First-principles data

With HSE03, we obtain for orthorhombic B1 Hf3 N2 in Immm ((001) plane strained biaxially by -2.25%) an average volume per atom of 11.9 Å³/atom.
With r²SCAN, we obtain for tetragonal C2 N1 Nb1 Zr2 in I4/mmm an average volume per atom of 12.2 Å³/atom.
With SCAN, we obtain for hexagonal MoAl intermetallic in P6₃/mmc an average volume per atom of 15.3 Å³/atom.
With HISS, we obtain for SC16 GaAs ((111) plane strained biaxially by +0.75%) an average volume per atom of 20.9 Å³/atom. Experiment gives unstrained GaAs (F-43m) a volume of 22.59 Å³/atom (diffraction).
Calculations on trigonal As2 F2 O6 Ti1 in P3̄m1 with rVV10 yield an average volume per atom of 14.2 Å³/atom.
Calculations on orthorhombic magnesium zinc yttrium silicide Mg₃ZnY₂Si₄ in Fmmm with PET-MAD-S 1.6 (machine-learned potential) yield an average volume per atom of 19.2 Å³/atom.
With vdW-DF-cx, we obtain for hexagonal Cd2 Cu2 Ge1 Si1 in P6̄m2 an average volume per atom of 17.1 Å³/atom.
Calculations on trigonal Ni₂Ga₂Sn intermetallic in P3̄m1 ((0001) plane strained biaxially by -4.5%) with r2SCAN-L yield an average volume per atom of 14.7 Å³/atom.
Calculations on SrCaRu2Si2 in P4mm with rev-vdW-DF2 yield an average volume per atom of 21.3 Å³/atom.
Calculations on tetragonal Ag2 F2 Pb2 Se1 Te1 in P4mm with r²SCAN yield an average volume per atom of 21.5 Å³/atom.
Calculations on B2 VRu in Pm3̄m ((110) plane strained biaxially by -1.5%) with r2SCAN+rVV10 yield an average volume per atom of 13.1 Å³/atom. Experiment gives unstrained VRu (Pm-3m) a volume of 13.50 Å³/atom (diffraction).
Calculations on trigonal C1 N5 Ti6 in P3̄m1 with HSE06 yield an average volume per atom of 9.4 Å³/atom.
Calculations on tetragonal zirconium nitride Zr₂N in P4₂/mnm with GGA-PBEsol yield an average volume per atom of 15.7 Å³/atom.
Calculations on trigonal Al1 B1 N1 P1 in P3m1 with PET-OMAD-S (machine-learned potential) yield an average volume per atom of 11.4 Å³/atom.
Calculations on trigonal indium gallium aluminum antimonide In₃Ga₂AlSb₆ in P3m1 with r²SCAN yield an average volume per atom of 32.1 Å³/atom.
Calculations on monoclinic Ba3 Cl2 I1 P3 Sr3 in Cm ((001) plane strained biaxially by -3.6%) with PET-OMat-S (machine-learned potential) yield an average volume per atom of 33.7 Å³/atom.